Simulation summary

crystal & symmetry & system & functional & remark & result & experimental value \\
\hline
pyrophanite (MnTiO3) & R-3 & +2% uniaxial strain along [0001] & SCAN & - & hole conductivity effective mass (directional harmonic mean) 2.463 m₀; largest atomic spin magnetic moment 4.414 μ_B & unstrained MnTiO3 (R-3): ordered moment 4.55 μB (for Mn, at 4.2 K, by neutron diffraction) \\
cubic perovskite CsPbBr3 & - & under uniaxial strain of -1.6% in the [111] direction & PW91 & - & hole conductivity effective mass (directional harmonic mean) 0.170 m₀; strain energy per atom 0.421 meV/atom; uniaxial stress (tension positive) -0.191 GPa & unstrained CsPbBr3 (Pnma): hole mass 0.26 m_e (angle-resolved photoelectron spectroscopy) \\
orthorhombic PbSi3C4 & Pmm2, no. 25 & - & PBEsol & - & hole conductivity effective mass (directional harmonic mean) 0.664 m₀; Hill shear modulus 139.3 GPa; Hill Young's modulus E_H 334.5 GPa; Poisson's ratio (Hill) 0.201; isotropic aggregate V_P 7.941 km/s & - \\
In2SeS & - & sheet, +1.5% biaxial strain in its plane & PBE+D4 & - & hole conductivity effective mass (directional harmonic mean) 4.059 m₀; strain energy per atom 3.262 meV/atom; average in-plane stress σ_2D (+ tensile, − compressive) 1.025 N/m & - \\
cubic MgTiO3 & Pm-3m, no. 221 & - & PBEsol & doubtful & hole conductivity effective mass (directional harmonic mean) 1.399 m₀ & - \\
Mo4SeTe7 & Pm & -2.4% biaxial strain in the (001) plane, other dimensions held & rev-vdW-DF2 & doubtful & hole conductivity effective mass (directional harmonic mean) 0.747 m₀ & - \\
trigonal ScGe2SbTe5 & P3m1, no. 156 & - & LDA & - & hole conductivity effective mass (directional harmonic mean) 0.129 m₀ & - \\
monoclinic ZrTi2GeO8 & P2, no. 3 & - & LDA & doubtful & hole conductivity effective mass (directional harmonic mean) 3.537 m₀ & - \\
hexagonal SiO2 & P6222, no. 180 & - & PBE & doubtful & hole conductivity effective mass (directional harmonic mean) 2.679 m₀ & - \\
rhombohedral NaAsF6 & R-3, no. 148 & - & PBE & doubtful & hole conductivity effective mass (directional harmonic mean) 5.449 m₀ & - \\
rhombohedral Sn2WSiO8 & R3m, no. 160 & pressure: 2 GPa & PBEsol & - & hole conductivity effective mass (directional harmonic mean) 2.891 m₀ & - \\
TaMo2ReS8 & Pmm2 & +1% biaxial strain in the (010) plane & LDA & - & hole conductivity effective mass (directional harmonic mean) 0.647 m₀ & - \\
trigonal SiC & P3m1, no. 156 & - & r²SCAN & - & hole conductivity effective mass (directional harmonic mean) 0.531 m₀ & SiC (4H, P63mc): hole mass 1 m_e (density-of-states) \\
orthorhombic Cs2S3 & Cmc21, no. 36 & - & r²SCAN & - & hole conductivity effective mass (directional harmonic mean) 3.718 m₀ & - \\
cubic Ca2TiSiO6 & Fm-3m, no. 225 & +3% (001) biaxial strain & PBE & doubtful & hole conductivity effective mass (directional harmonic mean) 1.103 m₀ & - \\
orthorhombic ordered Sc0.75Al0.25N & Cmmm, no. 65 & - & PBE & doubtful: the gap is so narrow that the bands may be inverted & hole conductivity effective mass (directional harmonic mean) 0.315 m₀ & - \\